First-principles data

## Hf3S2Se8Zr2, phosphorus incorporated on the selenium sublattice (P_Se) (site 4 of 8) in a sheet, x_P = 12.5%
EV93 results
calculated widest gap near the Fermi level: 0.583 eV
calculated gap between filled and empty levels: 0.000 eV

## trigonal CsRbSeTe [P3m1, No. 156], neutral tellurium interstitial (Te_i), supercell of 36 atoms
DD-r²SCANH results
calculated widest gap near the Fermi level: 2.172 eV
calculated gap between filled and empty levels: 2.172 eV

## monoclinic Sc2In3AlN6 (scandium indium aluminum nitride) [Cm, No. 8], neutral aluminum antisite on the indium site (Al_In) (site 2 of 3), supercell of 24 atoms
WC results
calculated widest gap near the Fermi level: 1.481 eV
calculated gap between filled and empty levels: 1.481 eV

## NaTl2AlF6 [Fm-3m], Zn substituting for Tl, 1 in 8
DD-RSH-CAM results
remark: doubtful
calculated widest gap near the Fermi level: 3.604 eV

## tetragonal MgCd5Te6 (magnesium cadmium telluride) [P-4m2, No. 115], iodine incorporated on the tellurium sublattice (I_Te) (site 1 of 3), site fraction 1/12
HSE results
calculated widest gap near the Fermi level: 1.385 eV
calculated gap between filled and empty levels: 0.000 eV

## monoclinic Cd2Hg3Zn2Te7 (cadmium mercury zinc telluride) [Cm, No. 8], neutral tellurium vacancy (V_Te) (site 2 of 7), supercell of 42 atoms
HISS results
remark: doubtful
calculated widest gap near the Fermi level: 0.575 eV

## tetragonal hafnium zirconate (HfZrO4) [I4_1/amd, No. 141], neutral zirconium antisite on the hafnium site (Zr_Hf), supercell of 24 atoms
DD-PBE0 results
calculated widest gap near the Fermi level: 5.154 eV
calculated gap between filled and empty levels: 5.154 eV

## paraelectric barium monoaluminate
optPBE-vdW results
calculated widest gap near the Fermi level: 3.920 eV
calculated gap between filled and empty levels: 3.920 eV
experimental value: BaAl2O4 (P63): optical gap 6.5 eV (roughly, at 10 K, by ultraviolet excitation spectroscopy, on a powder)

## orthorhombic dimagnesium silicate (Mg2SiO4) [Cmc2_1, No. 36], rhodium incorporated on the silicon sublattice (Rh_Si), site fraction 1/6
LDA results
calculated widest gap near the Fermi level: 1.936 eV
calculated gap between filled and empty levels: 0.000 eV
experimental value: undoped Mg2SiO4 (forsterite, Pnma): band gap 8.8 eV

## rutile titania, bromine incorporated on the oxygen sublattice (Br_O), x_Br = 3.12%
HISS results
calculated widest gap near the Fermi level: 2.945 eV
calculated gap between filled and empty levels: 0.791 eV
net spin moment of the cell: 1 μB
largest spin moment on one atom: 0.620 μB
experimental value: undoped TiO2 (rutile, P42/mnm): band gap 3.0 eV

## trigonal Ba3MgNbO9Ta [P3m1, No. 156], neutral oxygen vacancy (V_O) (next to 1 Mg and 1 Ta), supercell of 30 atoms
HISS results
calculated widest gap near the Fermi level: 3.689 eV
calculated gap between filled and empty levels: 0.686 eV

## monoclinic Ti2PtPdGe2 (titanium platinum palladium germanide) [Pm, No. 6]
HSE results
calculated widest gap near the Fermi level: 1.182 eV
calculated gap between filled and empty levels: 1.182 eV

## tetragonal AsGdOZn [P4/nmm, No. 129]
HSE results
calculated widest gap near the Fermi level: 1.750 eV
calculated gap between filled and empty levels: 1.750 eV
largest spin moment on one atom: 6.930 μB

## monoclinic Ba2LaTaO6 (barium lanthanum tantalum oxide) [C2/m, No. 12], scandium incorporated on the lanthanum sublattice (Sc_La), site fraction 1/4
r²SCAN results
calculated widest gap near the Fermi level: 3.814 eV
calculated gap between filled and empty levels: 3.814 eV

## cubic NaAg3TiTe4 (sodium silver titanium telluride) [P-43m, No. 215], magnesium incorporated on the silver sublattice (Mg_Ag), site fraction 1/12
AM05 results
calculated widest gap near the Fermi level: 0.822 eV
calculated gap between filled and empty levels: 0.084 eV

## orthorhombic thallium cadmium trichloride (TlCdCl3) [Imma, No. 74], zinc incorporated on the thallium sublattice (Zn_Tl), site fraction 1/6
HSE results
calculated widest gap near the Fermi level: 3.151 eV
calculated gap between filled and empty levels: 0.000 eV

## monoclinic GeK3Se3 [C2/m, No. 12], lead incorporated on the germanium sublattice (Pb_Ge), site fraction 1/4
GW (G₀W₀@r²SCAN) results
calculated widest gap near the Fermi level: 2.663 eV
calculated gap between filled and empty levels: 2.663 eV

## tetragonal In2Ga5Sb7 (indium gallium antimonide) [I-4m2, No. 119], aluminum incorporated on the gallium sublattice (Al_Ga) (site 2 of 3), site fraction 1/10
HISS results
calculated widest gap near the Fermi level: 0.851 eV
calculated gap between filled and empty levels: 0.851 eV

## trigonal NiO6SrTe [P312, No. 149]
DD-r²SCANH results
calculated widest gap near the Fermi level: 4.006 eV
calculated gap between filled and empty levels: 4.006 eV

## rhombohedral MgNi2IrO6 (magnesium nickel iridium oxide) [R3, No. 146], cobalt incorporated on the nickel sublattice (Co_Ni) (site 1 of 2), site fraction 1/8
HSE results
remark: doubtful
calculated widest gap near the Fermi level: 0.224 eV
calculated gap between filled and empty levels: 0.000 eV
net spin moment of the cell: 3 μB
largest spin moment on one atom: 1.586 μB

## orthorhombic La3O7Sb [Cmcm, No. 63], neutral hydrogen interstitial defect (H_i), supercell of 44 atoms
HSE results
calculated widest gap near the Fermi level: 2.693 eV
calculated gap between filled and empty levels: 1.219 eV
net spin moment of the cell: 1 μB
largest spin moment on one atom: 0.170 μB

## Ga4GeSiO10 [P-1]
M06-SX results
calculated widest gap near the Fermi level: 5.453 eV
calculated gap between filled and empty levels: 5.453 eV

## WMoTe4 (tungsten molybdenum telluride), tantalum incorporated on the tungsten sublattice (Ta_W) in a sheet, site fraction 1/6
r²SCAN results
calculated widest gap near the Fermi level: 1.048 eV
calculated gap between filled and empty levels: 0.000 eV

## cinnabar-type mercuric selenide
optB88-vdW results
calculated widest gap near the Fermi level: 0.624 eV
calculated gap between filled and empty levels: 0.624 eV
experimental value: HgSe (F-43m): band gap 0.0 eV (zero-gap material)